- NaO6Pb2Ru (space group R3, No. 146): GGA-PBEsol energy of formation -1.15 eV per atom
- A15 Mo3Al (space group Pm-3n): PET-OMat-S (machine-learned potential) volume 15.3 Å³ per atom
- NTiV (space group P3m1, No. 156): WC energy of formation -1.26 eV per atom
- NaBiS2 (space group Pm): PET-OMat-S (machine-learned potential) shear modulus (Hill average) 13.11 GPa, Young's modulus (Hill average) 33.19 GPa, Poisson's ratio (Hill average) 0.266, longitudinal speed of sound in a polycrystal 2.906 km/s, transverse speed of sound in a polycrystal 1.641 km/s, elastic Debye temperature 185.2 K
- MgZn4O5 (space group I-4m2): r²SCAN+rVV10 hole mass (harmonic mean over directions) 0.768 m_e
- Ga5P2Sb3 (space group I-4m2), on the lattice of Al5P2Sb3: HSE06 hybrid DFT calculated band gap 0.77 eV [measured: GaP0.40Sb0.60 (alloy, zinc blende, F-43m): band gap = 1.04 eV (film, 300 K, spectroscopic ellipsometry)]
- elpasolite AlCs2F6K: HSE06 hybrid DFT calculated smallest direct gap 9.145 eV
- A15 GeV3 (space group Pm-3n, No. 223), +1.2% uniaxial strain along [110]: r²SCAN+rVV10 volume 13.2 Å³ per atom [measured: unstrained GeV3 (Pm-3n): volume = 13.69 Å³/atom (diffraction)]